Computed values

tetragonal AlCoCuTi (space group No. 99)
functional: PBEsol
remark: without LO-TO splitting
ω_max(Γ): 324 cm^-1

MgAl2Se4 (space group Fd-3m)
functional: PET-MAD-S 1.6 (machine-learned potential)
remark: without LO-TO splitting
ω_max(Γ): 384 cm^-1

beta′-ZnCu
functional: PET-OMat-S (machine-learned potential)
remark: without LO-TO splitting
ω_max(Γ): 195 cm^-1

tetragonal NbHfN (space group No. 129)
functional: PET-OMat-S (machine-learned potential)
remark: without LO-TO splitting
ω_max(Γ): 525 cm^-1

orthorhombic GaSc₂YN₄ (space group No. 65)
functional: PBEsol
remark: without LO-TO splitting
ω_max(Γ): 611 cm^-1

hexagonal YTe (space group No. 187)
functional: PBEsol
remark: without LO-TO splitting
ω_max(Γ): 183 cm^-1

trigonal AlGaP₂ (space group No. 156)
functional: PET-OMAD-S (machine-learned potential)
remark: without LO-TO splitting
ω_max(Γ): 430 cm^-1

InAl2N3 (space group I-4m2)
functional: PBEsol
remark: without LO-TO splitting
ω_max(Γ): 714 cm^-1

alpha-Sn (space group No. 227)
functional: PBEsol
remark: without LO-TO splitting
ω_max(Γ): 183 cm^-1
experiment: Sn (alpha-Sn, diamond structure, Fd-3m): highest zone-centre phonon = 197 cm⁻¹ (film, Raman spectroscopy)

orthorhombic CaGe (space group No. 63)
functional: PBEsol
remark: without LO-TO splitting
ω_max(Γ): 223 cm^-1

tetragonal PdVSi (space group No. 129)
functional: PBEsol
remark: without LO-TO splitting
ω_max(Γ): 481 cm^-1

GaBPSb (space group P3m1)
functional: PBEsol
remark: without LO-TO splitting
ω_max(Γ): 669 cm^-1

tetragonal InTlSe₂
functional: PET-OMAD-S (machine-learned potential)
remark: without LO-TO splitting
ω_max(Γ): 227 cm^-1

YAlGe (space group I41md)
functional: PBEsol
remark: without LO-TO splitting
ω_max(Γ): 403 cm^-1

Cu3Sn (space group Pm-3m)
functional: PBEsol
remark: without LO-TO splitting
ω_max(Γ): 205 cm^-1

cubic SnAg₂Y (space group No. 225)
functional: PET-OMAD-S (machine-learned potential)
remark: without LO-TO splitting
ω_max(Γ): 155 cm^-1

AgMo (space group P4/nmm)
functional: PET-OMAD-S (machine-learned potential)
remark: without LO-TO splitting
ω_max(Γ): 254 cm^-1

La3ScN (space group Pm-3m)
functional: MACE-MPA-0 (machine-learned potential)
remark: without LO-TO splitting
ω_max(Γ): 187 cm^-1

D022 VNi3 (space group I4/mmm)
functional: PBEsol
remark: without LO-TO splitting
ω_max(Γ): 278 cm^-1

SrZnAsF (space group P4/nmm)
functional: PET-OMAD-S (machine-learned potential)
remark: without LO-TO splitting
ω_max(Γ): 285 cm^-1

ZnTe, (001)-plane biaxial strain: +1.6%, cell clamped out of plane
functional: revPBE
remark: without LO-TO splitting
ω_max(Γ): 153 cm^-1
experiment: unstrained ZnTe (F-43m): highest zone-centre phonon = 176.8 cm⁻¹ (inelastic neutron scattering at room temperature)

Ti2HfCN2 (space group I4mm)
functional: PBEsol
remark: without LO-TO splitting
ω_max(Γ): 664 cm^-1

orthorhombic In₂CuAg (space group No. 25)
functional: PBEsol
remark: without LO-TO splitting
ω_max(Γ): 175 cm^-1

alpha-YC₂, -3% [001] uniaxial strain
functional: r2SCAN
remark: without LO-TO splitting
ω_max(Γ): 1744 cm^-1

hcp Zn
functional: PBE
remark: without LO-TO splitting
ω_max(Γ): 140 cm^-1
experiment: highest zone-centre phonon = 4.57 THz (hcp, 80 K, Γ3+ mode)

orthorhombic MoNbN₂ (space group No. 25)
functional: PBEsol
remark: without LO-TO splitting
ω_max(Γ): 604 cm^-1

tetragonal TiSiC₂ (space group No. 115)
functional: PBEsol
remark: without LO-TO splitting
ω_max(Γ): 760 cm^-1

tetragonal NbHfC₂ (space group No. 141)
functional: r2SCAN
remark: without LO-TO splitting
ω_max(Γ): 616 cm^-1

orthorhombic W₃Ta (space group No. 65)
functional: PET-MAD-S 1.6 (machine-learned potential)
remark: without LO-TO splitting
ω_max(Γ): 189 cm^-1

tetragonal SnInAg₂ (space group No. 123)
functional: PBEsol
remark: without LO-TO splitting
ω_max(Γ): 139 cm^-1

zircon-type LuAsO₄
functional: PET-OMAD-S (machine-learned potential)
remark: without LO-TO splitting
ω_max(Γ): 832 cm^-1
experiment: highest zone-centre phonon = 905 cm⁻¹ (polarised Raman)

B2 MoW
functional: PBEsol
remark: without LO-TO splitting
ω_max(Γ): 187 cm^-1